Calculated properties

Hf2TiRh3Ni2B (space group No. 38) by LDA (VWN) -> density of states within about 0.4 eV of the Fermi level 0.487 states/eV per atom
Lu3Ni2Au (space group No. 123) by HSE06 hybrid DFT (remark: without LO-TO splitting) -> highest zone-center phonon 140 cm-1
Co3Si (space group No. 194), +3% (10-10) biaxial strain, out-of-plane dimension fixed by TM -> density of states within about 0.2 eV of the Fermi level 1.058 states/eV per atom, energy relative to the unstrained cell 35.02 meV/atom, mean in-plane stress, positive in tension 17.13 GPa
Cs2KNaOI2 (space group Immm) by GGA-PBEsol (remark: doubtful) -> hole mass (harmonic mean over directions) 2.523 m_e
NiCuAl2 (space group P4/mmm) by PET-OMat-S (machine-learned potential) -> formation energy -0.44 eV/atom
KGdTe2 (space group No. 166) by GGA-PBEsol -> volume 34.9 Å³/atom [measured: volume 35.66 Å³/atom (diffraction)]
Sr3V2O8 (strontium orthovanadate) (space group No. 166), ε_biax = +3% in the (10-10) plane by r2SCAN+SOC -> calculated band gap 3.98 eV [measured: unstrained Sr3V2O8 (R-3m): optical gap 3.75 eV (powder, diffuse reflectance edge)]
RbBiSeTe (space group No. 160) by HSE06 hybrid DFT -> electron effective mass 0.17 m_e
Ti6BP2 (space group No. 189) by HSE06 hybrid DFT -> elastic constant C33 278.1 GPa, elastic constant C44 140.7 GPa, Poisson's ratio (Hill average) 0.212, longitudinal speed of sound in a polycrystal 8.517 km/s, transverse speed of sound in a polycrystal 5.147 km/s, elastic Debye temperature 707.1 K
NaLiRaSnSe4 (space group No. 82), +2.4% uniaxial strain parallel to [001] by r2SCAN meta-GGA -> lowest optical phonon at the zone centre (negative if imaginary) 56.03 cm⁻¹, mean electronic relative permittivity 4.920, long-wavelength refractive index (mean over directions) 2.218, birefringence (extraordinary less ordinary index) -0.005
Pb2AlNbO6 (space group No. 225) by GGA-PBEsol -> hole mass (harmonic mean over directions) 0.422 m_e, shear modulus (Hill average) 95.01 GPa, Young's modulus (Hill average) 243.3 GPa, elastic constant C11 290.0 GPa, elastic constant C12 132.2 GPa
SrPb2SiCl2 (space group Immm) by r2SCAN+rVV10 -> formation energy -1.04 eV/atom